* NNb (#194), on the lattice of MoN: r2SCAN+rVV10 electronic density of states near the Fermi level (within about 0.2 eV) 0.259 states/eV per atom, ⟨v_F⟩ 5.009 10⁵ m/s
* LuNi4O8Sc (#12): DFT (PBEsol) electronic density of states near the Fermi level (within about 0.4 eV) 0.394 states/eV per atom
* MgO4Se (#63): hybrid DFT (HSE06) calculated bandgap 4.98 eV
* WMoS2Se2 (P-6m2): B3LYP calculated bandgap 1.38 eV [expt.: WMoS2Se2 (alloy, P63/mmc): optical gap 1.74 eV (nanostructure, UV-Vis absorbance)]
* Mn3Sn (#194), spins ferromagnetic: DFT (PBEsol) (remark: doubtful) electronic density of states near the Fermi level (within about 0.2 eV) 0.895 states/eV per atom, spin polarization near E_F 9.60 %
* Cu6GeSn (#25): DFT-LDA electronic density of states near the Fermi level (within about 0.2 eV) 0.267 states/eV per atom
* Mo2SSe2Te (#156): MS2 (remark: doubtful: it includes the strain energy of another functional's geometry) enthalpy of formation -0.61 eV atom⁻¹
* MnPtSc (#38): DFT (PBE) cell volume per atom 17.8 Å3/atom
* In3N7Sc4 (#166), R-3m order with 43% unlike pairs: DFT (PBEsol) enthalpy of formation -1.30 eV atom⁻¹
* Ge3Pt8Si5 (#6), +1.5% shear strain between [010] and [100]: DFT-LDA electronic density of states near the Fermi level (within about 0.4 eV) 0.253 states/eV per atom, strain-induced change in total energy 0.630 meV atom⁻¹, shear stress component 0.910 GPa
* Nd2S2Te (#164): SevenNet-0 (machine-learned potential) enthalpy of formation -1.90 eV atom⁻¹
* LiPdPt6 (#123), -3% uniaxial strain along [001]: rSCAN calculated bandgap 0.00 eV
* KLiTe (P4/nmm), +3% biaxial strain in the (001) plane, other dimensions held: WC (remark: doubtful) harmonic mean of the directional hole effective masses 0.633 m_0
* CsCl-type AlRu, -1.2% uniaxial strain along [110]: DFT (PBE) electronic density of states near the Fermi level (within about 0.2 eV) 0.798 states/eV per atom, ⟨v_F⟩ 5.510 10⁵ m/s, strain-induced change in total energy 1.783 meV atom⁻¹, uniaxial normal stress (compression negative) -3.547 GPa
* MoS4Ti (#65), on the lattice of MoZrS4: DFT (r2SCAN) mean nearest-neighbour (NN) spacing 2.413 angstrom, average of the 6 shortest interatomic distances from the Ti site 2.482 angstrom
* Cd3S4Zn (#8), +3% uniaxial strain along [001]: HSE06@PBE calculated bandgap 2.20 eV
* trirutile Cr2O6W, spins ferromagnetic: DFT (PBEsol) enthalpy of formation -2.11 eV atom⁻¹
* Ga2N5Sc3 (#12): DFT (PBE) electron effective mass m* 0.49 m_0
* hexagonal diamond Si (#194): GW (G0W0@PBE) calculated bandgap 0.90 eV [expt.: band gap 1.2 eV (4-layer polytype, optical transmission)]
* Zr2Fe (I4/mcm), +1% uniaxial strain along [100]: PET-OMat-S (machine-learned potential) cell volume per atom 18.8 Å3/atom [expt.: unstrained Zr2Fe (I4/mcm): volume 19.01 Å³/atom (diffraction)]
* FeB-type SiTi, +3% biaxial strain in the (001) plane, other dimensions held: DFT (PBEsol) mean nearest-neighbour (NN) spacing 2.505 angstrom, shortest Si–neighbor distance in the first coordination shell 2.439 angstrom, distance from Si to its farthest first-shell neighbor 2.780 angstrom
* Ge4Ir5Ni3 (#25): DFT (PBEsol) cell volume per atom 13.4 Å3/atom
* AgBi3 (#65): DFT (r2SCAN) electronic density of states near the Fermi level (within about 0.2 eV) 0.523 states/eV per atom, ⟨v_F⟩ 8.297 10⁵ m/s
* Mo2SeTe7W2 (#156), +2% biaxial strain in the (0001) plane, other dimensions held: rev-vdW-DF2 (remark: doubtful) strain-induced change in total energy 9.261 meV atom⁻¹
* hexagonal SeZn: PET-OMAD-S (machine-learned potential) cell volume per atom 22.4 Å3/atom [expt.: volume 22.39 Å³/atom (diffraction)]
* GeN8Si5 (#82): HSE06@PBE calculated direct gap E_g,dir 5.391 eV
* cubic GaMo4Se8, +0.8% biaxial strain in the (001) plane: DFT (PBEsol) cell volume per atom 20.1 Å3/atom [expt.: unstrained GaMo4Se8 (F-43m): volume 20.20 Å³/atom (100 K, diffraction)]
* Cd6S3Se2Te (#156), -1.5% biaxial strain in the (0001) plane: DFT (PBE) unit-cell edge length a 4.259 angstrom, length of lattice vector c 21.51 angstrom, density 5.190 g/cm3, mean nearest-neighbour (NN) spacing 2.604 angstrom, shortest Se–neighbor distance in the first coordination shell 2.646 angstrom, distance from Se to its farthest first-shell neighbor 2.681 angstrom
* tausonite (O3SrTi), at 4 GPa: DFT (PBE) (remark: without LO-TO splitting) highest phonon wavenumber at q = 0 (without LO–TO splitting) 531 1/cm [expt.: O3SrTi (cubic perovskite, Pm-3m) at ambient pressure: highest zone-centre phonon 544 cm⁻¹ (single crystal, 300 K, infrared ellipsometry)]
* Zr2Nb3C2N3 (Cm): DFT (r2SCAN) calculated bandgap 0.00 eV
* NbO5W (#38), +1.2% biaxial strain in the (001) plane: DFT (PBEsol) distance from Nb to its farthest first-shell neighbor 2.005 angstrom, out-of-plane strain normal to (001) -0.882 %
* CuHfO4Sr (#107): MACE-MPA-0 (machine-learned potential) cell volume per atom 12.7 Å3/atom